crystal	space group	system	method	remark	result	lab value
VZr2CN2	Imm2	-	DFT-r2SCAN	-	volume per atom 11.3 Å³ per atom	-
TiMoCN	P4mm	-	DFT-HSE06	-	volume per atom 9.8 Å³ per atom	-
TiHfTaGe6	P2	-	DFT-r2SCAN	-	E_f -0.34 eV per atom	-
AgBiOSe	P4/nmm	(110) biaxial strain, ε = -3%	DFT-HSE06	-	computed energy band gap 1.00 eV	unstrained AgBiOSe (P4/nmm): band gap = 0.96 eV (powder, optical characterization)
PbZn3S4	P-43m	-	evGW0@PBEsol	-	computed energy band gap 1.83 eV	-
VRuNi	P-6m2	-	DFT-PBEsol	without LO-TO splitting	highest phonon wavenumber at q = 0 (without LO–TO splitting) 293 1/cm	-
Sc2O2S	C2/c	-	DFT-PBEsol	-	E_f -3.07 eV per atom	Sc2O2S (hexagonal, P63/mmc): formation enthalpy = -1828 kJ/mol (298 K)
InAl2BSb4	R3m	-	DFT (LDA)	-	volume per atom 26.9 Å³ per atom	-
Ga4AlInAs2Sb4	C2	-	DFT-HSE06	-	effective mass of electrons 0.05 mₑ	-
Sr2Mg3O5	Immm	uniaxial strain ε = +0.8% along [001]	rigid-ion Morse (force field)	-	strain energy per atom 0.407 meV atom⁻¹; uniaxial stress σ (positive in tension) 1.239 GPa	-
Hf2TiSiO8	Cmm2	-	DFT-r2SCAN	-	E_f -3.33 eV per atom	-
Hf2SSe2Te	P3m1	-	DFT-HSE06	doubtful: it includes the strain energy of another functional's geometry	E_f -1.44 eV per atom	-